Simulation summary

CsCl-type RhSc, (110) surface plane, 9.0 Å thick film / r2SCAN / surface energy γ: 1.74 J m⁻²
tantalum niobium carbide TaNbC [P31m] / PET-MAD-S 1.6 (machine-learned potential) / average volume per atom: 13.9 Å3/atom
Ag₃Sn intermetallic [Pmmn], (100) surface plane, 7.2 Å thick film / PBE / work function φ: 4.43 eV
ordered SnS₁.₅Se₀.₅ [Pmc2₁] / PBE+D3(BJ) / theoretical band gap Eg: 0.72 eV
ordered HfSn₀.₅Si₀.₅O₄ [I4̄m2], neutral silicon vacancy, vs. pure elements, 48 atoms/cell / r2SCAN (remark: doubtful: it includes the strain energy of another functional's geometry) / defect formation enthalpy ΔHf: 13.94 eV
Sb₃GaSe₄Te₂, chlorine substitutional on selenium (site 3 of 4) in a sheet, 1 of 8 replaced / r2SCAN / unit-cell parameter a: 4.129 Å / lattice parameter b: 7.193 Å / thickness between the outermost atoms: 7.031 Å / average distance from the impurity site to the 3 nearest atoms: 2.995 Å / change in the in-plane area per atom: 1.434 %
ruthenium oxide RuO₂, (100) surface slab, thickness ≈ 9 Å, S substituted for the outermost O / LDA / density of states within about 0.2 eV of the Fermi energy: 0.694 states/eV per atom
ordered Hf₀.₇₅Zr₀.₂₅O₂ [P4̄2m] / r2SCAN / average volume per atom: 11.0 Å3/atom
vacancy-ordered double perovskite Cs2SnCl6 [Fm-3m], neutral Sn interstitial, 36-atom cell / r2SCAN+D3(BJ) (remark: doubtful: the moment doesn't fit the electron count, so bands are partly filled on this k-mesh) / total spin moment per cell: 1 Bohr magnetons / largest local magnetic moment (spin contribution): 0.112 Bohr magnetons
scandium vanadium germanide ScVGe₂ [Pmn2₁], (100) surface plane, 3.7 Å thick film / LDA / work function φ: 4.17 eV
pyrite-type PtSb₂, bismuth substitutional on antimony, 6.25% Bi doping / TPSS / density of states within about 0.4 eV of the Fermi energy: 0.197 states/eV per atom
zinc-blende GaP [F4̄3m], (110) surface plane, 13.5 Å thick film / HSE06@PBE / valence band maximum below the vacuum level: 5.74 eV; vs measured: ionisation energy 5.95 eV ((110) face)
SnGe₄Si [Imm2], (010) surface plane, 8.2 Å film with H-terminated surfaces / HSE06 / theoretical minimum vertical band gap: 1.517 eV
LiZrTa [P63/mmc], (10-10) surface, 16.5 Å film / r2SCAN+D3(BJ) / theoretical band gap Eg: 0.00 eV
Sb₂OS₂ [P4/nmm] / revPBE+D3(BJ) (remark: doubtful: the k-points may have missed a band edge, or a crossing of bands) / theoretical band gap Eg: 0.36 eV
Ca₃BN₃ [P4/mmm], neutral calcium vacancy (6-fold site), supercell size: 28 atoms / PBE / average displacement of first-nearest-neighbor atoms away from the defect site: 0.155 Å / maximum change in position of a host atom: 0.179 Å
ordered In₀.₅Ga₀.₅Se₀.₇₅Te₀.₂₅ [P3m1] / r2SCAN / theoretical widest gap in the density of states around EF: 0.663 eV / theoretical occupied-unoccupied gap: 0.663 eV
sodium beryllium arsenide NaBeAs [P6₃/mmc], (112̄0) surface plane, 3.8 Å thick film / PBEsol / conduction band minimum below the vacuum level: 2.67 eV
ordered CdS₀.₂Te₀.₈ [R3m], (112̄0) surface plane, 4.5 Å thick film / PBE+D3 / theoretical band gap Eg: 2.31 eV
MgCdSSe [P3m1], (11-20) surface, 8.3 Å film / PBEsol / valence band maximum below the vacuum level: 6.11 eV
ordered Mg₀.₂₅Cd₀.₅Zn₀.₂₅O [P3m1], lithium substitutional on magnesium, 1 of 4 replaced / PBEsol+D3 (remark: doubtful: it includes the strain energy of another functional's geometry) / substitutional energy: 3.06 eV
BiCl₂F [P4/mmm] / PBE / average volume per atom: 33.5 Å3/atom
Y3ScCu4 [Im-3m], Sr substituting for Sc, 1 in 4 / MACE-MPA-0 (machine-learned potential) / substitutional energy: 0.49 eV
ZrW2 [Fd-3m], Nb substituting for W, 1 in 16 / PBE / density of states within about 0.4 eV of the Fermi energy: 0.536 states/eV per atom
beta-quartz GeO₂ [P6₂22] / MACE-MPA-0+D3(BJ) (machine-learned potential) / average volume per atom: 16.5 Å3/atom; vs measured: GeO2 (P42/mnm): volume 9.26 Å³/atom (diffraction)
In4PAs3 [Amm2] / LDA (remark: doubtful) / Debye temperature from elastic wave velocities: 242.8 K
Pt₃TeSe₅ [Cm], neutral selenium vacancy (site 4 of 5), vs. pure elements, 27 atoms/cell / PBE+D3(BJ) / defect formation enthalpy ΔHf: 2.43 eV
Ti₇CN₆ [R3̄m], zirconium substitutional on titanium (site 2 of 4), 4.76% Zr doping / PBEsol / density of states within about 0.4 eV of the Fermi energy: 0.378 states/eV per atom
Sc4S3Se3, neutral S vacancy (3-fold site) in a sheet, 20-atom cell / HSE06 (remark: doubtful) / work function φ: 4.51 eV
InOCl [Pmmn], 2D sheet, 2 monolayers / PBE+D3 (remark: doubtful) / hole eff. mass (directional harmonic avg.): 1.293 m_e
B6P [R-3m], S substituting for P, 1 in 4 / PBE / total spin moment per cell: 0.988 Bohr magnetons / largest local magnetic moment (spin contribution): 0.313 Bohr magnetons
InGaAlAs3 [P63mc], (10-10) surface, 7.1 Å film / PBEsol / valence band maximum below the vacuum level: 4.93 eV